Computed values

Q: What does vdW-DF3-opt2 give for Sc2Mn2Ga2C [C2/m] (at 20 GPa)?
A: The average DOS within approximately ±0.2 eV of the Fermi level is 0.499 states/eV per atom.

Task: estimate the LDA result for tetragonal UNi2Ge2 [I4/mmm, #139].
Answer: total magnetic moment per atom 0.00 Bohr magnetons per atom

Q: What does MACE-MPA-0+D3(BJ) (machine-learned potential) give for trigonal InGa2Al3As6 [P3m1, #156] (uniaxial strain ε = +1.6% along [11-20])?
A: The atomic volume is 23.9 A^3/atom.

Q: What does LDA give for hexagonal CsRbNiC2 [P-6m2, #187]?
A: The heat of formation is 0.14 eV per atom.

Task: estimate the GGA-PBEsol result for β-MoGe2 [I4/mmm] (+1.6% uniaxial strain along [110], other dimensions held).
Answer: average DOS within approximately ±0.2 eV of the Fermi level 0.231 states/eV per atom, Fermi-surface average of vF 3.908 10⁵ m/s, E_strained − E_unstrained 4.346 meV atom⁻¹ and uniaxial stress (tension positive) 5.937 GPa

Q: What does MS2 give for ZrTiN2 [C2/m] (-3% uniaxial strain along [100])?
A: The average DOS within approximately ±0.2 eV of the Fermi level is 0.380 states/eV per atom.

Task: estimate the GGA-PBEsol result for hexagonal vanadium(II) sulfide [P63mc, #186] (moments aligned in the same direction).
Answer: average DOS within approximately ±0.4 eV of the Fermi level 0.955 states/eV per atom, spin polarization around the Fermi energy 3.60 % and largest local spin magnetic moment μ_spin 1.985 μB

Task: estimate the r²SCAN result for In [R-3m].
Answer: atomic volume 26.3 A^3/atom
In the lab, In (I4/mmm) shows a volume of 26.02 Å³/atom (diffraction).

Q: What does GGA-PBEsol give for orthorhombic Be2C3 [Pnnm, #58]?
A: The heat of formation is 0.35 eV per atom.

Q: What does rVV10 give for C6H8N2O2 [P21/c] (at 4 GPa)?
A: The lowest optical-branch frequency at the BZ center (negative for an imaginary mode) is 70.69 1/cm.

Q: What does rMS-RPBEl give for Pt3PdSe8 [R-3m]?
A: The average DOS within approximately ±0.4 eV of the Fermi level is 0.129 states/eV per atom.

Task: estimate the r²SCAN result for orthorhombic LaYMnRh2 [Imm2, #44].
Answer: D_calc 7.601 g cm⁻³ and average nearest-neighbour interatomic distance 2.756 Å